DFT results

DFT-PBEsol gives a Cd₂OS(110) slab (space group Cmc2₁) (10.5 Å film) (remark: doubtful: the cells may differ in a second way, such as a distortion that only some of them made, so their differences needn't come from the stated change) an E_surf of 0.59 J/m2.
hybrid DFT (HSE06) gives a Rh-on-Ca substitution in CaAl₂O₄ (calcium monoaluminate) (space group P2₁/m) (1 in 4) a cell parameter a of 5.543 Å, a unit cell dimension b of 3.750 Å, a c lattice constant of 7.022 Å, an average of the 7 shortest interatomic distances from the doping site of 2.406 Å and a relative change in volume per atom of -0.873 %.
DFT (r2SCAN) gives a BiCaBa₂O₆(112̄0) slab (space group R3̄) (12.3 Å film) a density of electronic states g(E) within roughly 0.2 eV on either side of the Fermi level of 1.026 states/eV per atom.
DFT (r2SCAN) gives a NiCoZr₂Sb₂(110) slab (space group I4̄2d) (4.3 Å film) a density of electronic states g(E) within roughly 0.2 eV on either side of the Fermi level of 1.396 states/eV per atom.
EV93 predicts that a CrCdTlCl₆(112̄0) slab (space group P312) (13.0 Å film) has a net spin moment of 0.33 μB/atom.
optB86b-vdW gives a B-on-C substitution (site 6 of 6) in Sn₂Si₅C₆Ge (space group R3m) (16.7% B) a density of electronic states g(E) within roughly 0.4 eV on either side of the Fermi level of 0.130 states/eV per atom.
DD-PBE0 predicts that AgYS₂ (space group P4̄2₁m) has a computed maximum bandgap in the neighbourhood of the Fermi energy of 2.209 eV and a computed electronic gap between occupied and empty levels of 2.209 eV.
hybrid DFT (HSE06) predicts that a Ge-on-Ga substitution (site 4 of 7) in AlGa₇P₂Sb₆ (space group Cm) (1 in 21) (remark: doubtful: a hybrid seldom loses a moment, so this one has probably kept a false state from its start) has a computed electronic gap between occupied and empty levels of 0.000 eV, a net magnetic moment of the simulation cell (spin only) of 0.000 μ_B and a highest spin magnetic moment among all atomic sites of 0.000 μ_B.
r²SCAN+SOC predicts that Ir₂Lu₅ (space group C2/c) has a density of electronic states g(E) within roughly 0.4 eV on either side of the Fermi level of 0.781 states/eV per atom.
DSH predicts that AgAlO2 (space group Pna21) has a computed maximum bandgap in the neighbourhood of the Fermi energy of 3.780 eV and a computed electronic gap between occupied and empty levels of 3.780 eV. Experiment gives AgAlO2 (Pna21) a band gap of 2.95 eV (orthorhombic β).
optB88-vdW predicts that a GaNiHf(101̄0) slab (space group P6̄2m) (5.9 Å film) (remark: doubtful: it includes the strain energy of another functional's geometry) has an E_surf of 2.32 J/m2.
SevenNet-0 (machine-learned potential) predicts that a CuAuYMg(110) slab (space group F4̄3m) (7.1 Å film) has an E_surf of 0.77 J/m2.
DFT-PBEsol gives a neutral missing Mo atom in La₂GeMoO₈ (space group I4̄) (48-atom cell, from the pure elements) an E_form of 16.98 eV.
hybrid DFT (HSE06) predicts that Zn₄AgLa₅ (space group P4/mmm) has a computed E_gap of 0.00 eV.
hybrid DFT (HSE06) predicts that the (100) surface of HfGeS (space group P4/nmm) (7.2 Å film) (remark: doubtful) has a computed E_gap of 0.55 eV.
OFR2 gives Ta2Co3Ru (space group R-3m) a density of electronic states g(E) within roughly 0.4 eV on either side of the Fermi level of 1.320 states/eV per atom, a spin polarization P close to the Fermi level of -11.34 % and a highest spin magnetic moment among all atomic sites of 0.581 μ_B.
optB88-vdW predicts that the (10-10) surface of Ti3W3Al2 (space group R32) (8.2 Å film) has a work function φ of 4.20 eV.
DFT (r2SCAN) gives a neutral Co vacancy in Mo2Ru3Co3 (space group P-6m2) (24-atom cell) a density of electronic states g(E) within roughly 0.4 eV on either side of the Fermi level of 0.926 states/eV per atom.
HLE17 gives SnMgKRbTe₄ (space group I222) a hole effective mass (harmonic mean over directions) of 0.884 m₀.
hybrid DFT (HSE06) predicts that the (100) surface of Ba3Pd2Ga2 (space group Immm) (4.3 Å film) has a work function φ of 2.70 eV.
r²SCAN+rVV10 gives a Ge-on-S substitution (site 4 of 6) in niobium trisulphide-I (1 in 24) a computed maximum bandgap in the neighbourhood of the Fermi energy of 0.407 eV and a computed electronic gap between occupied and empty levels of 0.407 eV. In the lab, undoped NbS3 (P-1) shows a band gap of 1.0 eV (photoconduction edge).
DFT-PBEsol predicts that CsPdTe (space group C2/m) has a softest optical mode frequency at q = 0 (negative if unstable) of 35.00 cm^-1.
hybrid DFT (HSE06) gives an Au₄Nb(100) slab (space group I4/m) (9.6 Å film) (remark: doubtful: it includes the strain energy of another functional's geometry) an E_surf of 1.63 J/m2.
DFT-PBEsol gives CuNiCo (space group P4/nmm) a ΔEf of 0.01 eV atom⁻¹.
DFT (r2SCAN) predicts that Pb substituting for In (next to 1 As and 3 P) in In2Ga4PAs5 (space group P3m1) (12.5% Pb) (remark: doubtful: the moment doesn't fit the electron count, so bands are partly filled on this k-mesh) has a computed electronic gap between occupied and empty levels of 0.000 eV.
TASK predicts that FeCs₃Br₅ (space group I4/mcm) has a computed maximum bandgap in the neighbourhood of the Fermi energy of 2.334 eV and a computed electronic gap between occupied and empty levels of 1.091 eV.
DFT-PBEsol predicts that a neutral missing Al atom in Al₃AgTi₂ (space group R3̄m) (24-atom cell, from the pure elements) has an E_form of 1.92 eV.
DFT-PBEsol predicts that a Rh₂UGe₂(100) slab (space group P4/nmm) (4.1 Å film) (remark: not the ground state) has a density of electronic states g(E) within roughly 0.2 eV on either side of the Fermi level of 1.421 states/eV per atom, a spin polarization P close to the Fermi level of 61.20 % and a highest spin magnetic moment among all atomic sites of 1.497 μ_B.
DFT-PBEsol predicts that a RuBa₂O₂Se₂(010) slab (space group C2/m) (10.0 Å film) has an E_surf of 0.72 J/m2.
r²SCAN+D3(BJ) gives a neutral Te vacancy (site 5 of 6) in HfZrPtTe6 (space group P3m1) (36-atom cell) a density of electronic states g(E) within roughly 0.4 eV on either side of the Fermi level of 0.299 states/eV per atom.
r²SCAN+rVV10 gives a Co-on-Rh substitution in Sn₂RhIrMg₄ (space group P6̄m2) (1 in 4) a substitution energy of 1.70 eV.
vdW-DF-C09 predicts that a KGeF₂Cl(010) slab (space group P2₁/m) (11.7 Å film) has a conduction band minimum below the vacuum level of 2.38 eV.